Compound & Symmetry & System & Theory & Remark & Result & experimental value \\
\hline
RbRe$_{2}$O$_{6}$ & Fd-3m & - & PET-OMat-S (machine-learned potential) & - & volume 15.3 Å³ per atom & - \\
Cu$_{3}$Al$_{2}$ & C2/m & +1% (001) biaxial strain & PET-OMat-S (machine-learned potential) & - & volume 13.1 Å³ per atom & - \\
Ca6BiSbN2 & Fm-3m & - & DFT-LDA & without LO-TO splitting & top optical phonon 436 cm⁻¹ & - \\
GaInO3 & C2/m & - & DFT-LDA & - & volume 11.4 Å³ per atom & GaInO3 (P63/mmc): volume = 11.42 Å³/atom (diffraction) \\
K3Au3Sb2 & R-3m & - & HSE06@PBE & - & calculated smallest direct gap 1.559 eV & - \\
ordered MoS$_{0.5}$Se$_{1.5}$ & - & two-dimensional crystal, under an in-plane biaxial strain of -0.8% & GFN1-xTB (tight binding) & - & energy relative to the unstrained cell 1.263 meV/atom; mean in-plane stress, positive in tension -0.799 N/m & - \\
SnS & P6$_{3}$mc & - & rev-vdW-DF2 & - & density 4.764 g/cm³; mean distance to the nearest neighbour 2.705 Å; lattice constant a 3.908 Å; mean distance from the Sn site to its 3 nearest neighbours 2.705 Å & SnS (Pnma): density = 5.08 g/cm³ (288 to 298 K) \\
alpha-Al2O3 & R-3c & - & HSE06@PBE & - & calculated band gap 7.69 eV & band gap = 8.8 eV (α, direct) \\
ordered PdGe$_{0.5}$Si$_{0.5}$ & P4mm & - & DFT (PBE) & - & volume 15.5 Å³ per atom & - \\
Ge15Si & Pm & at 3 GPa & DFT (PBE) & doubtful: the gap is so narrow that the bands may be crossed or inverted & calculated smallest direct gap 0.133 eV & - \\
InScAlN$_{3}$ & Cm & - & PET-OMAD-S (machine-learned potential) & - & energy of formation -1.05 eV per atom & - \\
BaZr$_{3}$ & Fm-3m & - & MACE-MPA-0 (machine-learned potential) & - & elastic constant C11 43.66 GPa; elastic constant C12 53.68 GPa; elastic constant C44 2.66 GPa & - \\
CsNa$_{2}$CuSe$_{2}$ & P4mm & - & PET-MAD-S 1.6+D3(BJ) (machine-learned potential) & without LO-TO splitting & top optical phonon 263 cm⁻¹ & - \\
ordered Sn$_{0.125}$Si$_{0.875}$C & Cm & - & GFN1-xTB (tight binding) & - & mean electron mass 0.60 electron masses & - \\
HfZrGe$_{2}$O$_{8}$ & P2 & -1% (100) biaxial strain & DFT (PBEsol) & - & energy relative to the unstrained cell 1.605 meV/atom; mean in-plane stress, positive in tension -2.104 GPa & - \\
Pb2SbAuTe5 & P3m1 & - & DFT-LDA & - & volume 29.0 Å³ per atom & - \\
FeCoPtNi & Pmmm & uniaxial [001] strain of -1.6% & PET-OMat-S (machine-learned potential) & - & energy relative to the unstrained cell 1.872 meV/atom; uniaxial stress, positive in tension -2.996 GPa & - \\
Li$_{2}$SbBiO$_{6}$ & R3 & - & DFT (PBEsol) & - & calculated band gap 1.73 eV & - \\
ordered MoSe$_{1.5}$Te$_{0.5}$ & Imm2 & +1.5% (010) biaxial strain & rev-vdW-DF2 & - & volume 22.2 Å³ per atom & - \\
YSc2N3 & I4/mmm & +2.4% biaxial strain in the (001) plane, other dimensions held & LAK & - & calculated band gap 0.68 eV & - \\
WLi & Pmma & - & DFT-LDA & - & density of states within about 0.2 eV of the Fermi level 0.819 states/eV per atom; mean Fermi velocity 4.011 10⁵ m/s & - \\
HfWC & P3m1 & - & PET-OMAD-S (machine-learned potential) & - & shear modulus (Hill average) 102.3 GPa; Young's modulus (Hill average) 266.0 GPa; elastic constant C11 397.6 GPa; elastic constant C12 116.2 GPa; elastic constant C13 141.8 GPa; elastic constant C33 406.3 GPa & - \\
Tl$_{2}$OsCl$_{3}$Br$_{3}$ & Fmm2 & - & DFT (PBEsol) & - & net moment 0.22 μB per atom & - \\
cubic Rb$_{2}$KFeF$_{6}$ & - & - & r2SCAN meta-GGA & doubtful & hole mass (harmonic mean over directions) 3.146 m_e & - \\
FeIr2Ni & P4/mmm & - & DFT (PBE) & not the ground state & density of states within about 0.2 eV of the Fermi level 1.331 states/eV per atom; mean Fermi velocity 3.217 10⁵ m/s; spin polarisation near the Fermi level -12.07 %; largest spin moment on one atom 2.014 μB & - \\
wurtzite CdSe & - & - & PET-MAD-S 1.6 (machine-learned potential) & - & lowest optical phonon at the zone centre (negative if imaginary) 38.93 cm⁻¹ & - \\
ordered GeS$_{0.5}$Se$_{0.5}$ & Pmn2$_{1}$ & - & r2SCAN0 & - & calculated band gap 2.22 eV & GeS0.5Se0.5 (alloy, Pnma): band gap = 1.38 eV (polarised absorption and photoreflectance) \\
SnSSe & P-3m1 & +1.5% (0001) biaxial strain & HSE06@PBE & - & calculated band gap 1.32 eV & SnSSe (alloy, P-3m1): band gap = 1.59 eV (nanostructure, diffuse reflectance) \\
Ta$_{3}$WVC$_{5}$ & R3m & - & DFT (PBEsol) & - & density of states within about 0.2 eV of the Fermi level 0.413 states/eV per atom & - \\
In$_{3}$AlGa$_{2}$P$_{6}$ & P31m & +1% (0001) biaxial strain & PBE+D4 & - & mean electron mass 0.14 electron masses & - \\
costibite CoSbS & Pmn21 & -2% biaxial strain in the (100) plane & optB88-vdW & - & volume 16.9 Å³ per atom & unstrained CoSbS (Pmn21): volume = 17.15 Å³/atom (diffraction) \\
Ti3WCo8 & R3m & - & SevenNet-l3i5 (machine-learned potential) & - & elastic constant C44 69.85 GPa; Poisson's ratio (Hill average) 0.329; longitudinal speed of sound in a polycrystal 5.705 km/s; transverse speed of sound in a polycrystal 2.878 km/s; elastic Debye temperature 417.6 K & - \\